Calculated properties

CeBa2NaS4 (space group P2/m, no. 10); HSE; calculated minimum direct band gap: 2.42 eV
C16H24CoN2O14S2 (space group P-1, no. 2); HSE; calculated minimum direct band gap: 2.34 eV
Rb2Pd4U6S17 (space group P4/mnc); HSE; calculated minimum direct band gap: 1.74 eV
IrSrLi2F8 (space group P-1, no. 2); HSE; calculated minimum direct band gap: 2.53 eV
InNiTlCl6 (space group P312, no. 149); HSE; calculated minimum direct band gap: 3.90 eV; calculated electronic band gap Eg with SOC included: 3.78 eV
CeBaO3 (space group Pnma, no. 62); HSE; calculated minimum direct band gap: 4.13 eV; calculated electronic band gap Eg with SOC included: 3.85 eV; calculated minimum direct band gap with spin-orbit coupling: 3.85 eV [observed: optical gap 3.1 eV (powder, onset of absorption edge, air-annealed, optical transmission), band gap 3.2 eV (perovskite)]
Ag3Bi3TiS8 (space group R-3m); HSE; calculated minimum direct band gap: 1.28 eV; calculated electronic band gap Eg with SOC included: 0.87 eV; calculated minimum direct band gap with spin-orbit coupling: 1.05 eV
tetragonal AuCsCl3 perovskite (space group I4/mmm, no. 139); GW (G₀W₀@r2SCAN); calculated minimum direct band gap: 1.18 eV; VBM quasiparticle weight Z: 0.69; renormalisation factor Z at the conduction-band minimum: 0.69; calculated electronic band gap Eg with SOC included: 1.11 eV; calculated minimum direct band gap with spin-orbit coupling: 1.15 eV
CaAgO2 (space group C2/m); HSE; calculated minimum direct band gap: 0.86 eV; calculated electronic band gap Eg with SOC included: 0.58 eV; calculated minimum direct band gap with spin-orbit coupling: 0.86 eV
Sn2CaCs2S4 (space group C2/m, no. 12); HSE; calculated minimum direct band gap: 1.68 eV; calculated electronic band gap Eg with SOC included: 1.54 eV; calculated minimum direct band gap with spin-orbit coupling: 1.67 eV
AgMgC2O6 (space group P-1, no. 2); HSE; calculated minimum direct band gap: 2.10 eV
C11H14N4O2 (space group P1, no. 1); HSE; calculated minimum direct band gap: 5.81 eV; calculated electronic band gap Eg with SOC included: 5.76 eV
Cs2MnAlS4 (space group Fddd); HSE; calculated minimum direct band gap: 1.33 eV
CuLaOTe (space group P4/nmm, no. 129); GW (G₀W₀@r2SCAN); calculated minimum direct band gap: 2.62 eV; VBM quasiparticle weight Z: 0.75; renormalisation factor Z at the conduction-band minimum: 0.79; calculated electronic band gap Eg with SOC included: 2.26 eV; calculated minimum direct band gap with spin-orbit coupling: 2.45 eV [observed: band gap 2.31 eV (P4/nmm, 298 K, bulk), band gap 2.31 eV (293 K, optical absorption edge)]
AcSr2NaF8 (space group Pmmm, no. 47); HSE; calculated minimum direct band gap: 7.88 eV; calculated electronic band gap Eg with SOC included: 7.86 eV; calculated minimum direct band gap with spin-orbit coupling: 7.89 eV
ThRhSb (space group F-43m); HSE; calculated minimum direct band gap: 1.66 eV; calculated electronic band gap Eg with SOC included: 1.15 eV; calculated minimum direct band gap with spin-orbit coupling: 1.61 eV
K3Ga2P3O12 (space group Pna21, no. 33); HSE; calculated minimum direct band gap: 5.77 eV; calculated electronic band gap Eg with SOC included: 5.77 eV
Mo4ThCs4O16 (space group P2/c, no. 13); r²SCAN; calculated minimum direct band gap: 4.11 eV; calculated electronic band gap Eg with SOC included: 4.10 eV
YAg2ScO4 (space group P-3m1); HSE; calculated minimum direct band gap: 4.27 eV; calculated electronic band gap Eg with SOC included: 3.67 eV
InNaTeS (space group Cc, no. 9); HSE; calculated minimum direct band gap: 2.44 eV; calculated electronic band gap Eg with SOC included: 2.34 eV; calculated minimum direct band gap with spin-orbit coupling: 2.34 eV
TbPaSe4 (space group C2/m); HSE (remark: 4f levels left out); calculated minimum direct band gap: 1.96 eV; calculated electronic band gap Eg with SOC included: 1.64 eV; calculated minimum direct band gap with spin-orbit coupling: 1.78 eV
SnCs2As2 (space group Ibam, no. 72); GW (G₀W₀@r2SCAN); calculated minimum direct band gap: 2.31 eV; VBM quasiparticle weight Z: 0.75; renormalisation factor Z at the conduction-band minimum: 0.80; calculated electronic band gap Eg with SOC included: 2.02 eV; calculated minimum direct band gap with spin-orbit coupling: 2.32 eV
Cu3Ag5HP4O16 (space group C2/c, no. 15); HSE; calculated minimum direct band gap: 3.04 eV
PuBa2NaO6 (space group Fm-3m, no. 225); r²SCAN; calculated minimum direct band gap: 2.23 eV; calculated electronic band gap Eg with SOC included: 1.55 eV
CaSr2As2 (space group Ibam, no. 72); HSE; calculated minimum direct band gap: 1.92 eV; calculated electronic band gap Eg with SOC included: 1.63 eV
Mn3AsN (space group I4/mcm, no. 140); HSE; calculated minimum direct band gap: 0.75 eV
CeCsF5 (space group Immm, no. 71); HSE; calculated minimum direct band gap: 5.25 eV; calculated electronic band gap Eg with SOC included: 5.07 eV; calculated minimum direct band gap with spin-orbit coupling: 5.11 eV
Tm2Te3 (space group Fddd, no. 70); HSE (remark: 4f levels left out); calculated minimum direct band gap: 1.09 eV; calculated electronic band gap Eg with SOC included: 0.76 eV; calculated minimum direct band gap with spin-orbit coupling: 0.76 eV
Ni5CrP6O24 (space group R3, no. 146); HSE; calculated minimum direct band gap: 0.63 eV
NbO2F (space group P212121, no. 19); HSE; calculated minimum direct band gap: 4.46 eV; calculated electronic band gap Eg with SOC included: 4.34 eV [observed: NbO2F (ReO3 type, Pm-3m): optical gap 3.1 eV (diffuse reflectance); NbO2F (alloy, Pm-3m): band gap 3.2 eV]
ZrCrF6 (space group I4/mmm, no. 139); r2SCAN+U; calculated minimum direct band gap: 2.00 eV
SrIBr2 (space group C2/m, no. 12); HSE; calculated minimum direct band gap: 2.73 eV; calculated electronic band gap Eg with SOC included: 2.58 eV; calculated minimum direct band gap with spin-orbit coupling: 2.60 eV